TmNiBe2 (R-3m); GGA-PBE; bulk modulus: 104 GPa
MgMoO4 (Cmcm); r²SCAN; formation energy: -2.48 eV/atom; vs experimental value: MgMoO4 (C2/m): formation enthalpy = -1400 kJ/mol (298 K, Kubaschewski's thermochemical tables)